Simulation summary

We ran r2SCAN+rVV10 on the (110) surface of Ga2Se5 (I4/m) and found that its IP is 5.75 eV.

We ran r2SCAN meta-GGA on Mg8Cu8GaSn7 (F-43m) and found that its polarization contrast in reflectance at 633 nm is 0 points and its a* minus b* in the CIE L*a*b* colour space is 69.

We ran r2SCAN+rVV10 on Li5Nb5Rh5Tl2In3 (R3m) and found that its bulk modulus B_0 is 153 GPa.

When Mg10N (R-3m, #166) is calculated with phonons alone in r2SCAN, at 300 K, the mean free path of conduction electrons at 300 K with the r2SCAN meta-GGA is 18.6 nm.

We ran HSE06+D3 on (SOF3)(BF4) (R3) and found that its magnetic moment is 0.00 μB/atom.

We ran G0W0@r2SCAN on Dy2ScAlO6 (P21/c) (gap: G0W0) (remark: 4f levels left out) and found that its calculated smallest direct gap from G₀W₀, neglecting the electron–hole interaction is 7.49 eV.

When Be7N6Si (P-4m2, #115) is calculated with r2SCAN meta-GGA, the ρ_calc is 2.86 g cm⁻³, the ΔE vs. competing phases is 79 meV per atom and the energy of cohesion is 5.48 eV per atom.

We ran r2SCAN+U on Co4Nb2O9 (P-3c1) and found that its thermal-conductivity-weighted median phonon mean free path Λ_50 at 300 K (Boltzmann transport, r2SCAN with Hubbard U) is 32.7 nm and its 4-phonon to total scattering rate ratio τ_4ph⁻¹/τ_tot⁻¹ for heat-carrying modes (phonon BTE, r2SCAN+U, 300 K) is 9.0 %.

We ran HSE06 hybrid DFT on dilithium telluride (Pnma, #62) and found that its atomic volume is 21.1 Å^3/atom. When Li2Te (Fm-3m) is measured, the volume is 22.93 Å³/atom (diffraction).

When scheelite-type lead tungsten oxide (I41/a, #88) is calculated with r2SCAN meta-GGA, the atomic volume is 15.1 Å^3/atom. In experiments on it, the volume is 14.87 Å³/atom (1 K, diffraction).

When orthorhombic BaSi2 (Pnma) is calculated with r2SCAN meta-GGA, the ρ_calc is 3.63 g cm⁻³, the ΔE vs. competing phases is -30 meV per atom and the energy of cohesion is 4.25 eV per atom. In experiments on it, the density is 3.68 g/cm³ (orthorhombic BaSi2 type).

When molybdenum tetrasulfide (Cccm, #66) is calculated with TASK, the calculated energy band gap is 0.00 eV. Experiment gives MoS4 (amorphous) an optical gap of 1.55 eV (film, S/Mo ratio approximately 4, pulsed laser deposited, Tauc plot).

We ran r2SCAN+rVV10 on monazite-type CaSO4 (P21/c) and found that its bulk modulus B_0 is 68 GPa. Measurements on CaSO4 (anhydrite, Cmcm) find a bulk modulus of 56.1 GPa (isotropic polycrystal average).

When AgAuCsTaTe4 (Ama2, #40) (temperature: 300) is calculated with Boltzmann equation in the hybrid HSE06, the average phonon broadening relative to mode frequency at 300 K from the BTE with the HSE06 hybrid functional is 13.20 %.

When type-I clathrate Ba4Pd3Si20 is calculated with r2SCAN, with independent particles, the optical constant k of the film at 365 nm is 2.70 and the real part of the film's complex refractive index at 365 nm is 3.34.

When AlFeIrTi (F-43m, #216) (temperature: 300, bands: hse06, carriers: electrons, doping: 19) is calculated with strained cells' levels (r2SCAN, without spin-orbit coupling), the electron deformation potential is 2.3 eV.